First-principles data

## NaLi2V6O12 (space group No. 147)
PBE+U results
lattice constant a: 9.255 Å
lattice constant c: 2.889 Å

## half-Heusler TaFeSb
WC results
remark: without LO-TO splitting
highest zone-center phonon frequency: 278 cm-1

## AgCu5I6 (space group No. 6), -0.75% uniaxial strain parallel to [010]
PBE+D3+SOC results
mean electron effective mass: 0.16 m_e

## Pb2InNbO6 (space group Amm2)
MACE-MPA-0 (machine-learned potential) results
volume: 15.2 Å³/atom

## CsKF2 (space group No. 123)
PET-OMat-S (machine-learned potential) results
volume: 24.9 Å³/atom

## CoCl2 (space group No. 12), keeping the FeCl2 lattice
DFT-LDA results
calculated band gap: 0.00 eV
measured: unstrained CoCl2 (R-3m): optical gap = 3.35 eV (single crystal, charge-transfer absorption edge)

## Ga2Ir (space group No. 123), keeping the Ga2Cu lattice
DFT (PBEsol) results
mean distance to the nearest neighbour: 2.502 Å
mean distance from the Ir site to its 8 nearest neighbours: 2.502 Å

## SnPbZrTiO6 (space group No. 25)
DFT (PBEsol) results
volume: 13.5 Å³/atom

## GaAlO3 (space group Cm), -0.8% uniaxial strain along [001]
PET-OMat-S+D3(BJ) (machine-learned potential) results
volume: 10.1 Å³/atom

## Pb3Sn2TiO9 (space group Pm), -0.8% biaxial strain in the (001) plane
DFT (PBEsol) results
hole mass (harmonic mean over directions): 0.767 m_e
energy relative to the unstrained cell: 1.209 meV/atom
mean in-plane stress, positive in tension: -1.558 GPa

## TaNb5N6 (space group Imm2), -3% uniaxial strain along [001]
r2SCAN meta-GGA results
longest distance from Ta to its first shell of neighbours: 2.224 Å
mean transverse strain: 0.677 %

## LaScIn2O6 (space group No. 155)
DFT (PBEsol) results
remark: without LO-TO splitting
highest zone-center phonon frequency: 633 cm-1

## Ga5AlAs6 (space group No. 156), +1.6% uniaxial strain parallel to [1-100]
DFT (PBE) results
calculated smallest direct gap: 0.205 eV

## InGa3As2Sb2 (space group No. 38), (010)-plane biaxial strain: +4.5%
r2SCAN meta-GGA results
longest distance from Sb to its first shell of neighbours: 2.816 Å
strain normal to the (010) plane: -2.223 %

## Re3S4Cl (space group P-1)
PBE0@PBE results
calculated band gap: 2.56 eV

## In2GaAlP4 (space group Cm)
PET-OMat-S (machine-learned potential) results
formation energy: -0.36 eV/atom